DFT results

CdIn4As4S in R3m, +1% biaxial strain parallel to (10-10) by r²SCAN+D3(BJ) (remark: doubtful: the gap is so narrow that the bands may be crossed or inverted) → computed E_g (direct) 0.026 eV
Sr2GaAl2Ge in Pmm2 by GGA-PBE → computed bandgap 0.0 eV
RbNbN2 in R-3m by GGA-PBE → conduction-band effective mass 0.48 m0
Al4PNS3 in P-6m2 by GGA-PBE (remark: doubtful) → mean density of states in a window of roughly ±0.2 eV centred on E_F 0.152 states/eV per atom
Föppl-structure LiO, +1.5% biaxial strain parallel to (0001) by r²SCAN → conduction-band effective mass 0.90 m0
ZrWC in P3m1 by GGA-PBEsol → C13 136.6 GPa, C33 423.7 GPa, C44 55.74 GPa, Poisson's ratio from the Hill-averaged bulk and shear moduli 0.367, polycrystalline P-wave velocity 5.337 km/s, v_t (polycrystal) 2.445 km/s
Li2GeTeO6 in R3, -1.5% biaxial strain parallel to (11-20) by GW (G0W0@PBE) → computed E_g (direct) 3.801 eV [observed: unstrained Li2GeTeO6 (R3): band gap = 4.65 eV (powder, diffuse reflectance)]
NaRu3Si2 in P6/mmm by GGA-PBEsol → mass per unit volume 6.698 g/cm3, nearest-neighbor distance averaged over all atoms 2.540 Å, lattice parameter a 5.469 Å, unit cell dimension c 3.659 Å, average nearest-neighbor distance at the 20-coordinate Na site 3.287 Å
MoReB2 in I4_1md by MACE-MPA-0 (machine-learned potential) → bulk modulus 385 GPa
zinc-blende AlAs in F-43m, +6.75% shear strain between [110] and [001] by GFN1-xTB (tight binding) → strain energy 11.70 meV atom⁻¹, shearing stress 2.565 GPa
beta-H2CoO2, (0001) plane strained biaxially by -1.5%, remaining dimensions unchanged by r²SCAN+rVV10 → magnetic moment 0.6 μB per atom
Li16Sb2N8O in R-3, at 3 GPa by GGA-PBE → conduction-band effective mass 0.45 m0
BaSrZr2O6 in Amm2, space group Cm before optimization by GGA-PBE → mass per unit volume 5.615 g/cm3, nearest-neighbor distance averaged over all atoms 2.238 Å, lattice parameter a 8.406 Å, lattice constant b 5.946 Å, unit cell dimension c 5.957 Å, minimum distance from Zr to any other atom 2.075 Å
ScInGa2O6 in Cm by WC → conduction-band effective mass 0.25 m0
In3GaPSb3 in Pmm2, +1.5% biaxial strain parallel to (001) by MACE-MPA-0 (machine-learned potential) → volume per atom 32 A^3/atom
Mg14ZnIn in Amm2 by PET-OMat-S (machine-learned potential) (remark: without LO-TO splitting) → highest Γ-point phonon frequency 257 cm⁻¹
TaTi2RuO8 in Pmmm by r²SCAN → mean density of states in a window of roughly ±0.4 eV centred on E_F 0.303 states/eV per atom, spin polarization ratio near the Fermi energy -56.09 %, largest local magnetic moment (spin contribution) 0.970 Bohr magnetons
YHg in Pm-3m by r²SCAN → volume per atom 25 A^3/atom [observed: volume = 24.96 Å³/atom (diffraction)]
Pb3HfF10 in Pmmm by GGA-PBE → volume per atom 14 A^3/atom
CdZnSn2O6 in R3 by SevenNet-0 (machine-learned potential) → C44 19.75 GPa, Poisson's ratio from the Hill-averaged bulk and shear moduli 0.382, polycrystalline P-wave velocity 5.158 km/s, v_t (polycrystal) 2.258 km/s, Debye characteristic temperature from elastic data 325.1 K
BTiN2Cl in I-4m2 by PET-MAD-S 1.6 (machine-learned potential) → min. optical phonon freq. at Γ (imag. as negative) 119.6 cm⁻¹
InP in R-3m by PET-MAD-S 1.6+D3(BJ) (machine-learned potential) → bulk modulus 63 GPa [observed: InP (F-43m): bulk modulus = 72.47 GPa]
Ti3Mo3Co7 in R3m, -1.5% biaxial strain parallel to (11-20) by GGA-PBEsol → mean density of states in a window of roughly ±0.4 eV centred on E_F 1.316 states/eV per atom, strain energy 8.228 meV atom⁻¹, average of the two in-plane principal stresses (tension taken as positive) -7.365 GPa
In2NiSn in Fm-3m by MS2 → mean density of states in a window of roughly ±0.2 eV centred on E_F 0.514 states/eV per atom, average Fermi velocity 5.636 10⁵ m/s